DFT results

r2SCAN+rVV10 run on CuNOF4 (#9) finished: atomic volume = 12.1 Å^3/atom
vdW-DF-cx run on TiNb2Te6 (#148) finished: atomic volume = 25.6 Å^3/atom
r2SCAN+rVV10 run on Mg2Cd3Se5 (#119) finished: atomic volume = 27.4 Å^3/atom
DFT (r2SCAN) run on CdSi7P2 (I-4m2) finished: atomic volume = 20.7 Å^3/atom
DFT (r2SCAN) run on TiO2 (Fd-3m) finished: atomic volume = 24.2 Å^3/atom [experiment: TiO2 (P42/mnm): volume 10.38 Å³/atom (diffraction)]
PBE0 run on SiO2 (#15) finished: atomic volume = 11.4 Å^3/atom [experiment: SiO2 (P3221): volume 12.54 Å³/atom (diffraction)]
DFT (r2SCAN) run on Y3Ga3Al2O12 (#230) finished: atomic volume = 11.2 Å^3/atom
DFT (r2SCAN) run on Fe2Pd (#129) finished: atomic volume = 13.0 Å^3/atom
hybrid DFT (HSE06) run on TaNb2B3O12 (#141) finished: atomic volume = 8.8 Å^3/atom
r2SCAN+U run on Rb3NiO3 (#14) finished: atomic volume = 20.0 Å^3/atom
DFT (r2SCAN) run on Hf2N (Fd-3m) finished: atomic volume = 15.3 Å^3/atom
r2SCAN+rVV10 run on BeCl2 (I-42d) finished: atomic volume = 20.0 Å^3/atom [experiment: BeCl2 (Ibam): volume 22.58 Å³/atom (diffraction)]
hybrid DFT (HSE06) run on KGaSb4 (#62) finished: atomic volume = 33.4 Å^3/atom
DFT (r2SCAN) run on Fe3Al7N10 (R3m) finished: atomic volume = 10.6 Å^3/atom
DFT (r2SCAN) run on MgZnSiO4 (#62) finished: atomic volume = 10.4 Å^3/atom
DFT (r2SCAN) run on TiFeCo4Si2 (#123) finished: atomic volume = 11.3 Å^3/atom
r2SCAN+U+rVV10 run on RbFeSiO4 (#4) finished: atomic volume = 15.6 Å^3/atom
DFT (r2SCAN) run on Zn3Ga4N6 (#58) finished: atomic volume = 13.1 Å^3/atom
DFT (r2SCAN) run on Ti7Al (#187) finished: atomic volume = 17.0 Å^3/atom
r2SCAN+rVV10 run on Cs3InBiAs (#46) finished: atomic volume = 44.0 Å^3/atom
r2SCAN+rVV10 run on RhBi3 (Pnma) finished: atomic volume = 26.9 Å^3/atom
DFT (r2SCAN) run on Fe2Co7Al2B8 (Immm) finished: atomic volume = 8.5 Å^3/atom
rev-vdW-DF2 run on Ta7Nb11Te24 (#6) finished: atomic volume = 25.8 Å^3/atom
r2SCAN+rVV10 run on Sn20Te9S30Cl20 (#1) finished: atomic volume = 28.3 Å^3/atom
DFT (r2SCAN) run on ScIr3Si7 (#167) finished: atomic volume = 14.8 Å^3/atom [experiment: volume 14.70 Å³/atom (diffraction)]
DFT (r2SCAN) run on Cu2Ta2TeSe3 (#156) finished: atomic volume = 19.6 Å^3/atom
r2SCAN+U run on YCuO3 (Pnma) finished: atomic volume = 11.3 Å^3/atom
HSE06+D3 run on AgGaP2Se6 (#163) finished: atomic volume = 22.3 Å^3/atom [experiment: volume 23.44 Å³/atom (diffraction)]
r2SCANh run on Li2WO4 (#5) finished: atomic volume = 10.5 Å^3/atom [experiment: Li2WO4 (C2/c): volume 10.36 Å³/atom (diffraction)]
r2SCAN+rVV10 run on Y2S3 (Fddd) finished: atomic volume = 25.7 Å^3/atom [experiment: Y2S3 (P21/m): volume 23.57 Å³/atom (293 K, diffraction)]
vdW-DF3-opt2 run on Ba3Pd3Al2 (#189) finished: atomic volume = 29.1 Å^3/atom
DFT (r2SCAN) run on Cu2CdSiP4 (#7) finished: atomic volume = 16.9 Å^3/atom